First-principles data

formula  space group  system  method  remark  net magnetization [μB per atom]  measured
AuNi7  P4/mmm  -4.5% biaxial strain in the (001) plane  PBE  -  0.49  -
MnCs2Se2O6  R-3m  -  PBE+U  -  0.00  -
MnCsP  P4/nmm  spins ferromagnetic  PBEsol  -  0.55  -
CuVCl2F  C2/m  -  r2SCAN  -  0.00  -
PtVSSe3  P3m1  -  PBE+D3(BJ)  -  0.19  -
NiPtCoFe  Pmmm  -1.6% biaxial strain in the (010) plane  PBEsol  -  1.38  unstrained Fe0.25Co0.25Ni0.25Pt0.25 (alloy, Fm-3m): saturation moment per atom 1.456 μB (50 K, isothermal magnetization curve)
Y2NiTiO6  P4/mmm  -  PBEsol  not the ground state  0.05  -
Fe2O3  R-3c  -  optB86b-vdW  -  0.40  Fe2O3 (γ): saturation moment per atom 0.46 μB (0 K)
Ni  -  -  LDA  -  0.61  saturation moment per atom 0.6 μB (bulk value)
Fe4CrB2Si  I4/mcm  -  PBEsol  -  0.74  -
TlMnF3  Pm-3m  +2.25% uniaxial strain along [001], other dimensions held  LDA  -  0.00  -
V8MgLi3O16  Cm  -  r2SCAN  -  0.46  -